Calculated properties

When substitutional rhenium on the molybdenum site (ReMo) in Co₆MoTa (P4/mmm) (1 in 4) is calculated with GGA-PBE, the energy of substitution is 0.14 eV.
We ran GGA-PBE on In₂Li(0001) (P3̄m1) (21.7 Å film) and found that its average DOS within approximately ±0.2 eV of the Fermi level is 0.410 states/eV per atom.
When a neutral vacancy on the sulfur sublattice (VS) (site 5 of 6) in Mo₂WS₆ (Cm) (27-atom cell) is calculated with HSE06@PBE, the theoretical gap between the highest occupied and lowest unoccupied levels is 0.748 eV.
We ran GGA-PBE on a two-dimensional crystal of Sb₈Te₇S₅ and found that its mean nearest-neighbour distance is 2.688 Å, its thickness between the outermost atoms is 5.799 Å, its unit cell dimension a is 8.314 Å, its b-axis lattice constant is 11.01 Å, its mean interatomic distance between tellurium and its 3 nearest neighbouring atoms is 3.042 Å and its mean interatomic distance between sulfur and its 3 nearest neighbouring atoms is 2.742 Å.
We ran rev-vdW-DF2 on a sheet of NbSSe (R3m) (1 layer) and found that its energy of cleavage is 0.44 J/m².
We ran MACE-MPA-0 (machine-learned potential) on BaSrZrTiO6 (F-43m) and found that its G_VRH is 76.42 GPa, its E_Hill is 197.4 GPa, its highest Gamma-point phonon wavenumber of the calculated cell is 773.0 cm-1, its polycrystalline Poisson's ratio ν (Hill average) is 0.292, its longitudinal sound velocity v_l (polycrystalline) is 6.861 km s⁻¹ and its shear sound speed (polycrystalline) is 3.721 km s⁻¹.
When a two-dimensional crystal of ε-InSe (1 layer) is calculated with PBE+D3(BJ), the hole eff. mass (directional harmonic avg.) is 3.767 mₑ.
When Al₆Pt₂NiRu₃ (Cmmm) is calculated with r²SCAN, the unit cell dimension a is 4.270 Å, the b-axis lattice constant is 12.83 Å, the unit-cell edge length c is 5.847 Å, the crystallographic density D_x is 9.477 g/cm³, the mean nearest-neighbour distance is 2.553 Å and the shortest interatomic distance is 2.529 Å.
We ran GGA-PBE on InAg (P3m1) and found that its volume is 22.0 A^3/atom.
We ran r²SCAN on neutral antisite iron on the nickel sublattice (FeNi) (site 2 of 2) in Ni₂CoFeB₄ (Pm) (32-atom cell, from the pure elements) and found that its E_f is 0.18 eV.
When CdI2-type RhTe₂(112̄0) (9.8 Å film) is calculated with r²SCAN, the theoretical bandgap is 0.00 eV. When bulk RhTe2 (Pa-3) is measured, the band gap is 0 eV (a metal, no gap).
We ran GGA-PBE on Bi₂Sr₄O (I4/mmm) and found that its theoretical bandgap is 0.90 eV.